Calculated properties

According to an estimate of Ce³⁺'s light (PBEsol ΔSCF and a learned potential's force constants, scaled to measurement), YBO3 (Cmcm) has an estimated E_em (Ce³⁺, 5d→4f) of 3.39 eV.

According to an estimate of Ce³⁺'s light (PBEsol ΔSCF and a learned potential's force constants, scaled to measurement), Sc4Sr3O9 (R3) has an estimated E_em (Ce³⁺, 5d→4f) of 2.49 eV.